Simulation summary

compound & symmetry & case & functional & remark & result & expt. \\
\hline
KSc3VP4 (potassium scandium vanadium phosphide) & P-43m, no. 215 & ε_biax = +2.4% in the (001) plane, all other strains zero & LDA & - & density of states N(E) averaged over approximately E_F ± 0.2 eV 1.174 states/eV per atom; strain energy per atom 9.425 meV per atom; average in-plane stress (tensile positive) 2.403 GPa & - \\
B2 Ga1 N2 P1 & P3m1, no. 156 & cell parameters taken from AlB2N2P & PBEsol & - & CBM effective mass 0.42 mₑ & - \\
Al1 B3 P4 & P-4m2, no. 115 & - & PET-OMAD-S+D3(BJ) (machine-learned potential) & - & Voigt–Reuss–Hill shear modulus 86.35 GPa; VRH Young's modulus 214.4 GPa; C11 257.6 GPa; C12 43.24 GPa; C13 91.90 GPa; C33 285.4 GPa & - \\
Pb1 S1 Se1 Sn1 & - & nanosheet & SCAN & doubtful & electron affinity 2.7 eV & - \\
BFO & R3c, no. 161 & at a pressure of 5 GPa & PBEsol & - & speed of sound (shear waves, polycrystal) 2.236 km/s; Debye temperature Θ_D from the average sound velocity 330.8 K & - \\
wurtzite gallium(III) antimonide & P6_3mc, no. 186 & - & PBE0 & - & calculated bandgap 1.3 eV & GaSb (P63mc): band gap 0.84 eV (nanostructure, monochromated valence EELS onset) \\
SrCaCr2O4 (strontium calcium chromium oxide) & I4/mmm, no. 139 & - & PBE & not the ground state & atomic volume 13 A^3/atom & - \\
CeNi5 intermetallic & P6/mmm, no. 191 & Imm2 input geometry, external pressure 12 GPa & r2SCAN & - & total magnetic moment per atom 0.2 μB/atom & - \\
BaSrZr2O6 (barium strontium zirconium oxide) & I4/mmm, no. 139 & - & PET-OMat-S (machine-learned potential) & - & atomic volume 15 A^3/atom & - \\
Ge1 Sc4 Te7 & P-3m1, no. 164 & - & optB88-vdW & - & harmonic mean of the directional hole effective masses 0.407 mₑ & - \\
Au1 H2 Na1 O2 & Pm, no. 6 & - & PBEsol & - & average nearest-neighbor distance at the 10-coordinate Au site 2.520 Å & - \\
Sc3V3Bi2 & Amm2 & at 1 GPa & LAK & doubtful & density of states N(E) averaged over approximately E_F ± 0.2 eV 1.025 states/eV per atom & - \\
HfTa2Si6 (hafnium tantalum silicide) & C222, no. 21 & ε_biax = +2.4% in the (010) plane, all other strains zero & PET-OMat-S (machine-learned potential) & - & strain energy per atom 22.31 meV per atom; average in-plane stress (tensile positive) 9.264 GPa & - \\
Ge3 O8 Zr1 & Cmmm, no. 65 & - & r2SCAN & - & ΔH_f -1.7 eV/atom & - \\
HfZrVSe6 & - & sheet, +2% biaxial strain in its plane & LDA & - & total magnetic moment per atom 0.2 μB/atom & - \\
Ge1 O8 Zr3 & Immm, no. 71 & -1% [010] uniaxial strain & PBE & - & length of lattice vector a 6.406 Å; b-axis lattice constant 6.720 Å; c-axis length 6.785 Å; ρ 5.393 g/cc; mean distance to the closest neighbouring atom 1.999 Å; minimum first-shell distance around Zr 2.055 Å & - \\